Simulation summary

formula & space group & measured & method & result \\
\hline
Pb3Bi2Se6 & R-3m & - & DFT-HSE06 & computed direct band gap 0.903 eV \\
In4GaN5 & R-3m & Ga0.2In0.8N (alloy, P63mc): band gap 0.98 eV (film, 10 K, photoluminescence) & DFT-HSE06 & computed direct band gap 1.416 eV; VRH shear modulus G 100.2 GPa; Young's modulus E in the Hill approximation 257.6 GPa; stiffness matrix element C11 343.9 GPa; stiffness matrix element C12 153.6 GPa; stiffness matrix element C13 99.84 GPa \\
ZnCd2S2Se & P1 & - & DFT-r2SCAN & computed direct band gap 1.232 eV \\
LiH$_4$WNS$_4$ & I-4, No. 82 & - & HSE06+D3 & computed direct band gap 2.895 eV \\